When orthorhombic MnFe₃B₄ [#25] is calculated with r2SCAN, the mean interband ε2 from 800 to 2500 nm is 30. We ran r2SCAN+U+rVV10 on amarantite (Fe₂O(SO₄)₂·7H₂O) and found that its elastic constant (C11) is 64.3 GPa, its elastic constant (C12) is 17.4 GPa, its elastic constant (C13) is 17.4 GPa, its elastic constant (C22) is 39.9 GPa, its elastic constant (C23) is 11.5 GPa and its elastic constant (C33) is 57.4 GPa. We ran r2SCAN on orthorhombic La₃Ru₂Zn₉ [#71] and found that its reflectance (450 nm) is 56 %, its reflectance (550 nm) is 63 %, its reflectance (633 nm) is 65 % and its reflectance (650 nm) is 65 %. We ran r2SCAN on hexagonal Mg₄Pt₂AlSi [#187] and found that its calculated band gap is 0.0 eV. When tetragonal LaRhAuSn₂ [#129] is calculated with r2SCAN, the density is 9.75 g/cm³. When the 121Sb Mössbauer resonance in monoclinic RbSbB₂O₆ [#9] is calculated with r2SCAN, the isomer shift against InSb (Sb) is 9.11 mm/s, the quadrupole coupling (Sb) is 3.04 mm/s, the field gradient Vzz (Sb) is -6.92 ×10²¹ V/m² and the field gradient's asymmetry (Sb) is 0.85. We ran r2SCAN+rVV10 on triclinic Cd(C₄H₃N₂Cl)₂(SCN)₂ [#2] and found that its mean Bader basin volume (Cd) is 15.5 Å³, its mean Bader basin volume (C) is 9.4 Å³, its mean Bader basin volume (N) is 16.4 Å³, its mean Bader basin volume (H) is 5.7 Å³, its mean Bader basin volume (S) is 29.3 Å³ and its mean Bader basin volume (Cl) is 30.1 Å³. We ran r2SCAN on Pt3Al [P4/mbm] and found that its energy of formation is -0.7 eV per atom. In the lab, it shows a formation enthalpy of -280 kJ/mol (quoted from the de Boer 1988 and Pretorius 1991 compilations). When Na4HfO4 [P-1] is calculated with r2SCAN shifted to the HSE06 gap, the refractive index at long wavelengths is 1.65, the electronic permittivity is 2.71, the refractive index at 589 nm is 1.67, the birefringence at long wavelengths is 0.019, the birefringence at 589 nm is 0.020 and the Abbe number is 37. We ran r2SCAN on tetragonal Y₂Pd₃AgSn₄ [#115] and found that its nearest neighbours (Pd–Sn) is 2.57 Å, its nearest neighbours (Ag–Sn) is 2.70 Å and its nearest neighbours (Y–Sn) is 3.32 Å. We ran r2SCAN on monoclinic Li₄TiSnO₆ [#5] and found that its calculated band gap is 3.7 eV. When Sr3AtO7 [Cm] is calculated with r2SCAN, the net spin moment (with spin-orbit coupling) is 1.00 μB per formula unit. When monoclinic Rb₂CrF₈ [#12] is calculated with r2SCAN, the energy of formation is -2.5 eV per atom. We ran r2SCAN on CrAs2 [C2/m] and found that its log moment slope with log volume is 2.75 and its hydrostatic bulk modulus is 56.6 GPa. We ran r2SCAN on monoclinic Mg₈Ga₂Sn [#12] and found that its field gradient Vzz (Ga) is 2.33 ×10²¹ V/m², its field gradient's asymmetry (Ga) is 0.96, its quadrupole coupling size (Ga) is 9.63 MHz, its highest NQR line (Ga) is 5.50 MHz, its field gradient Vzz (Sn) is 5.04 ×10²¹ V/m² and its field gradient's asymmetry (Sn) is 0.33. When SrCa7Mg5 [Imm2] is calculated with r2SCAN, the volume is 35 Å³ per atom. When Y2PtAg [P21/m] is calculated with r2SCAN, the width of hyperbolic range is 0.00 eV and the mean interband ε2 from 800 to 2500 nm is 39. When Li3Mn3RhS8 [R-3m] is calculated with r2SCAN, the field gradient Vzz (Li) is 0.06 ×10²¹ V/m², the field gradient's asymmetry (Li) is 0.15, the quadrupole coupling size (Li) is 0.057 MHz, the highest NQR line (Li) is 0.029 MHz, the field gradient Vzz (Mn) is 1.57 ×10²¹ V/m² and the field gradient's asymmetry (Mn) is 0.67. We ran r2SCAN on orthorhombic TlSbO₄ [#65] and found that its field gradient Vzz (Tl) is 19.9 ×10²¹ V/m², its field gradient's asymmetry (Tl) is 0.11, its field gradient Vzz (Sb) is 12.6 ×10²¹ V/m², its field gradient's asymmetry (Sb) is 0.60, its quadrupole coupling size (Sb) is 165 MHz and its highest NQR line (Sb) is 46.6 MHz. We ran r2SCAN+rVV10 on monoclinic NaSn₂IBr₄ [#12] and found that its nearest neighbours (Na–Br) is 2.91 Å, its nearest neighbours (Sn–Br) is 2.91 Å and its nearest neighbours (Sn–I) is 3.35 Å. When Sr2HgI4 [R-3m] is calculated with r2SCAN+rVV10, the nearest neighbours (Sr–I) is 3.28 Å and the nearest neighbours (Hg–I) is 3.94 Å. When LaAu2Al4Ge [P4/nmm] is calculated with r2SCAN, the plasma frequency is 4.10 eV, the rms Fermi velocity is 7.94 ×10⁵ m/s, the resistivity times mean free path is 25.3 ×10⁻¹⁶ Ω m², the lowest plasma frequency is 3.01 eV, the highest plasma frequency is 4.54 eV and the resistivity times mean free path along best axis is 21.4 ×10⁻¹⁶ Ω m². We ran r2SCAN+rVV10 on Rb2Sc2PaS6 [C2/m] and found that its shear modulus is 23.5 GPa, its Young's modulus is 59.2 GPa, its Poisson ratio is 0.26, its density is 3.78 g/cm³, its hydrostatic bulk modulus is 40.1 GPa and its universal anisotropy index is 0.86. We ran r2SCAN on orthorhombic SrIrCuAl₅ [#44] and found that its states at the Fermi level is 0.27 per eV per atom.